Computed values

When AlInMn (P4_2/mmc) is calculated with SevenNet-l3i5 (machine-learned potential) (remark: not the ground state; without LO-TO splitting), the highest Γ-point phonon frequency is 273 cm-1.

We ran DFT-PBEsol on GeSi10C (P3m1) (remark: without LO-TO splitting) and found that its highest Γ-point phonon frequency is 718 cm-1.

When CdCu2SiSSe3 (Cm) (-0.8% [100] uniaxial strain) is calculated with PET-MAD-S 1.6+D3(BJ) (machine-learned potential) (remark: without LO-TO splitting), the highest Γ-point phonon frequency is 456 cm-1.

When Cs2RbRhF6 (R-3) (+1.5% shear strain between [11-20] and [0001]) is calculated with DFT-r2SCAN (remark: without LO-TO splitting), the highest Γ-point phonon frequency is 543 cm-1.

When Ba2BiTaO6 (C2/m) (+3% biaxial strain in the (100) plane, other dimensions held) is calculated with DFT-r2SCAN (remark: without LO-TO splitting), the highest Γ-point phonon frequency is 727 cm-1.

We ran PET-OMat-S+D3(BJ) (machine-learned potential) on ordered Ga0.2In0.8N (Imm2) (remark: without LO-TO splitting) and found that its highest Γ-point phonon frequency is 608 cm-1.

We ran DFT-r2SCAN on hexagonal MoP (under biaxial strain of +3% in the (11-20) plane) (remark: without LO-TO splitting) and found that its highest Γ-point phonon frequency is 385 cm-1. In the lab, unstrained MoP (P-6m2) shows a highest zone-centre phonon of 409 cm⁻¹ (single crystal, Raman at room temperature).

When SnSTe (I2_12_12_1) (-1% [100] uniaxial strain) is calculated with DFT-HSE06 (remark: without LO-TO splitting), the highest Γ-point phonon frequency is 336 cm-1.

When zinc-blende GaSb (under biaxial strain of +2% in the (001) plane) is calculated with PET-OMat-S (machine-learned potential) (remark: without LO-TO splitting), the highest Γ-point phonon frequency is 204 cm-1. Experimentally, GaSb (F-43m) has a highest zone-centre phonon of 226 cm⁻¹ (by Raman scattering, on a bulk sample).

When Zn2CdS3 (Cc) (under an applied pressure of 8 GPa) is calculated with DFT-r2SCAN (remark: without LO-TO splitting), the highest Γ-point phonon frequency is 379 cm-1.

When Co5NiTi (P4/mmm) is calculated with DFT-PBEsol (remark: without LO-TO splitting), the highest Γ-point phonon frequency is 299 cm-1.

When SiC (P3m1) (+1.5% [11-20] uniaxial strain) is calculated with PET-OMAD-S (machine-learned potential) (remark: without LO-TO splitting), the highest Γ-point phonon frequency is 905 cm-1. When unstrained SiC (3-layer polytype, F-43m) is measured, the highest zone-centre phonon is 795 cm⁻¹ (Raman).

When AlAgZn (P-6m2) (on the lattice of MgAgZn) is calculated with DFT-HSE06 (remark: without LO-TO splitting), the highest Γ-point phonon frequency is 170 cm-1.

When Fe3Cd2Si (R-3m) is calculated with HSE12s (remark: without LO-TO splitting), the highest Γ-point phonon frequency is 388 cm-1.

We ran DFT-PBEsol on InCu2CaS4 (I-42m) (remark: without LO-TO splitting) and found that its highest Γ-point phonon frequency is 336 cm-1.

When BaLa2Cu (P4mm) is calculated with DFT-PBEsol (remark: without LO-TO splitting), the highest Γ-point phonon frequency is 116 cm-1.

When AlWO4 (Cmmm) (+2% biaxial strain parallel to (001), zero out-of-plane strain) is calculated with DFT-HSE06 (remark: without LO-TO splitting), the highest Γ-point phonon frequency is 847 cm-1.

When NaAuBaTeSe (P2) is calculated with DFT-PBEsol (remark: without LO-TO splitting), the highest Γ-point phonon frequency is 225 cm-1.

We ran r2SCAN+D3(BJ) on SbSeCl (C2/m) (+1% biaxial strain in the (100) plane) (remark: without LO-TO splitting) and found that its highest Γ-point phonon frequency is 230 cm-1.

We ran DFT-PBEsol on AuCoSr4 (P4/mmm) (remark: without LO-TO splitting) and found that its highest Γ-point phonon frequency is 139 cm-1.

When ZnMoTiHf (F-43m) is calculated with PET-OMat-S (machine-learned potential) (remark: without LO-TO splitting), the highest Γ-point phonon frequency is 209 cm-1.

When ordered Mg0.5Zn0.5Te (P-4m2) (-2.25% biaxial strain parallel to (001), zero out-of-plane strain) is calculated with DFT-r2SCAN (remark: without LO-TO splitting), the highest Γ-point phonon frequency is 319 cm-1.

When CsAuZrF6 (C2) is calculated with PET-MAD-S 1.6 (machine-learned potential) (remark: without LO-TO splitting), the highest Γ-point phonon frequency is 578 cm-1.

We ran DFT (LDA) on W2N3 (P63/mmc) (remark: without LO-TO splitting) and found that its highest Γ-point phonon frequency is 719 cm-1.